First-principles data

| Compound | Symmetry | expt. | Method | Result |
|---|---|---|---|---|
| AgAlTe2 | I-42d | - | HSE06 hybrid DFT | HSE06 bulk modulus 45.4 GPa; G_HSE06 18 GPa; HSE06 Young's modulus 48 GPa |
| Cu3Ti-type SnCu₃ | - | volume = 14.05 Å³/atom (diffraction) | r2SCAN meta-GGA | average volume per atom 14.0 Å^3/atom |
| scheelite-type scandium vanadate | I4₁/a | ScVO4 (I41/amd): optical gap = 3.49 eV (77 K, lowest band of the luminescence excitation spectrum) | HSE06 hybrid DFT | calculated energy gap 3.98 eV |
| Zn₃MgS₄ | P4̄3m | - | AFQMC on cohesion (against r2SCAN+rVV10) | auxiliary-field quantum Monte Carlo correction to the cohesive energy -0.14 eV/atom |
| W₂CuYbO₈ | P2/c | - | r2SCAN+U | formation energy -2.33 eV/atom |
| Tl2O3 | Ia-3 | band gap = 1.4 eV (degenerate n-type) | HSE06 hybrid DFT | calculated energy gap 0.22 eV |
| breithauptite (nickel antimonide) | - | - | OFR2 | net magnetization 0.00 μ_B/atom |
| BiCuCa | F4̄3m | - | the RPA on a second structure type (on r2SCAN's orbitals) | RPA relative energy of the ZrBeSi-type structure -23 meV per atom |
| FeUO₄ (iron uranate) | Pbcn | - | r2SCAN meta-GGA | bulk modulus B 180 GPa |
| ZnCu₆Si | P6̄m2 | - | r2SCAN meta-GGA | net magnetization 0.00 μ_B/atom |
| FeGe2 | I4/mcm | - | r2SCAN meta-GGA | net magnetization 0.00 μ_B/atom |
| RuCoSr₂O₆ | C2/m | - | r2SCAN meta-GGA | formation energy -2.08 eV/atom |